According to DFT (LDA), SiGe (No. 51) (+2% biaxial strain in the (010) plane) has a volume of 21.3 Å³/atom.

According to PBE+U, Na5MnSbO6 (P-31c) has a volume of 14.5 Å³/atom.

At the DFT-PBE level, L12 Ni3Fe (Pm-3m) (+2% biaxial strain in the (001) plane) shows a volume of 11.3 Å³/atom. When unstrained Ni3Fe (Pm-3m) is measured, the volume is 11.14 Å³/atom (diffraction).

According to PET-OMat-S (machine-learned potential), HgMnTe₂ (No. 160) (remark: not the ground state) has a volume of 34.2 Å³/atom.

At the PBE+D3 level, CuPt-ordered GaAlAs₂ shows a volume of 23.3 Å³/atom.

According to DFT (LDA), Si3GeSn2 (Imm2) (-1% biaxial strain in the (001) plane) has a volume of 23.6 Å³/atom.

According to DFT-PBEsol, spinel ZnFe2O4 (Fd-3m) (no spin) has a volume of 9.4 Å³/atom. In the lab, ZnFe2O4 (Fd-3m) shows a volume of 10.74 Å³/atom (diffraction).

At the SevenNet-0 (machine-learned potential) level, YGa₃Te₄ (No. 97) shows a volume of 28.1 Å³/atom.